Calculations on CrInO₄Cl [C2/m, #12] with r²SCAN+rVV10 yield a volume per atom of 16 Å³ per atom.
Calculations on Ba₂CaO₆ [C2/m, #12] with r²SCAN+rVV10 yield a volume per atom of 15 Å³ per atom.
With DFT-PBEsol, we obtain for RhLaGe [Pnma, #62] a volume per atom of 20 Å³ per atom.
With DFT (r2SCAN), we obtain for NaBaAl4O6N [P31c] a volume per atom of 12 Å³ per atom.
Calculations on IrSeI [F4̄3m, #216] with HSE06+D3 yield a volume per atom of 25 Å³ per atom.
Calculations on chalcopyrite SnZnP₂ [I4̄2d, #122] with r²SCAN+rVV10 yield a volume per atom of 22 Å³ per atom.
Calculations on Ir7Al [P4/mmm] with DFT (r2SCAN) yield a volume per atom of 14 Å³ per atom.
Calculations on ThCr2Si2-type Ir₂SmSi₂ with DFT (r2SCAN) yield a volume per atom of 17 Å³ per atom.
Calculations on Sr3SnS [R-3c] with DFT (r2SCAN) yield a volume per atom of 36 Å³ per atom.
With DFT (r2SCAN), we obtain for CsNaO [P4/nmm] a volume per atom of 21 Å³ per atom.
Calculations on Zr2Pt2GaSb [Pmc21] with DFT (r2SCAN) yield a volume per atom of 19 Å³ per atom.
With DFT (r2SCAN), we obtain for NiSrSi [Pnma, #62] a volume per atom of 22 Å³ per atom.
Calculations on Hf₅Ge₃Si [P6₃/mcm, #193] with DFT (r2SCAN) yield a volume per atom of 18 Å³ per atom.
With r²SCAN+rVV10, we obtain for Ag₃Rb₃As₂ [R3̄m, #166] a volume per atom of 29 Å³ per atom.
With DFT (r2SCAN), we obtain for cubic double perovskite GaSr₂SbO₆ a volume per atom of 12 Å³ per atom.
With DFT (r2SCAN), we obtain for Ti4NbTe4 [I4/m] a volume per atom of 22 Å³ per atom.
With optB86b-vdW, we obtain for ThCl [R-3m] a volume per atom of 30 Å³ per atom.
Calculations on Hg₃Y₂Gd [P4/mmm, #123] with DFT (r2SCAN) yield a volume per atom of 26 Å³ per atom.
With r²SCAN+rVV10, we obtain for HgTeO2F4 [P-1] a volume per atom of 15 Å³ per atom.
Calculations on Sn₅Au₄Rb [P6₃/mmc, #194] with DFT (r2SCAN) yield a volume per atom of 27 Å³ per atom.
With r²SCAN+rVV10, we obtain for Zn₂OF₂ [P3̄m1, #164] a volume per atom of 11 Å³ per atom.
With DFT (r2SCAN), we obtain for SnAl₅Zr₂ [P4/mmm, #123] a volume per atom of 18 Å³ per atom.
With DFT-PBE, we obtain for TiS₂ [Immm, #71] a volume per atom of 16 Å³ per atom. In the lab, TiS2 (C2/m) shows a volume of 39.12 Å³/atom (diffraction).
Calculations on Au₃Ag₄Pd₂ [Cm, #8] with r²SCAN+rVV10 yield a volume per atom of 16 Å³ per atom.